First-principles data

- Cs5As3O10 (space group P41212): r2SCAN calculated least direct gap 4.17 eV
- Bi3Sb3F22 (space group #1): HSEsol calculated least direct gap 5.28 eV, calculated band gap with spin-orbit coupling 4.93 eV, density 4.92 g/cm³, energy above competing phases -13 meV/atom
- YAgTe2 (space group #113): HSE06 calculated least direct gap 1.49 eV, calculated band gap with spin-orbit coupling 1.38 eV
- Sr2La2O5 (space group #166): HSE06 calculated least direct gap 5.24 eV
- KSrTiTaN4 (space group #129): r2SCAN calculated least direct gap 0.33 eV
- RbScTe2 (space group #166): HSE06 calculated least direct gap 1.93 eV, calculated band gap with spin-orbit coupling 1.06 eV
- K2Au2TiTe4 (space group #132): HSE06 calculated least direct gap 1.47 eV
- Si2Sb2H7 (space group P-1): r2SCAN calculated least direct gap 2.09 eV
- V2Si4O13 (space group P1): HSE06 calculated least direct gap 4.98 eV
- CaNd2Al2O7 (space group #139): HSE06 (remark: 4f levels left out) calculated least direct gap 5.15 eV, calculated band gap with spin-orbit coupling 4.59 eV
- In8Te12S3 (space group C2/c): HSE06 calculated least direct gap 1.64 eV
- SrNb6O16 (space group #38): HSE06 calculated least direct gap 3.80 eV, calculated band gap with spin-orbit coupling 3.14 eV
- AlNb3O6 (space group #182): r2SCAN calculated least direct gap 1.76 eV
- KAlSiTeSe3 (space group #1): HSE06 calculated least direct gap 2.80 eV, calculated band gap with spin-orbit coupling 2.80 eV
- Sr2BeMnO5 (space group #74): HSE06 calculated least direct gap 1.87 eV
- La3CuSnS7 (space group #173): HSE06 calculated least direct gap 2.89 eV, calculated band gap with spin-orbit coupling 2.85 eV
- ordered In0.5Ga0.5N (space group #122): HSE06 calculated least direct gap 1.53 eV, calculated band gap with spin-orbit coupling 1.53 eV; vs experiment: In0.5Ga0.5N (alloy, wurtzite, P63mc): band gap = 1.75 eV (film, 295 K, optical absorption)
- Cu2ZnIn2S5 (space group #8): HSE06 calculated least direct gap 1.19 eV, calculated band gap with spin-orbit coupling 1.19 eV, density 4.55 g/cm³, energy above competing phases 12 meV/atom
- Ba2LaBO5 (space group #140): HSE06 calculated least direct gap 4.49 eV, density 6.58 g/cm³, energy above competing phases 221 meV/atom
- FrGeCl3 (space group #221): HSE06 calculated least direct gap 1.36 eV, calculated band gap with spin-orbit coupling 1.21 eV
- MgTi3O6 (space group R3): HSE06 calculated least direct gap 0.61 eV
- Na26ScNb7O32 (space group #1): HSE06 calculated least direct gap 4.47 eV
- BeThN2 (space group #11): SCAN calculated least direct gap 1.52 eV, calculated band gap with spin-orbit coupling 1.02 eV
- KS9 (space group #4): HSE06 calculated least direct gap 2.58 eV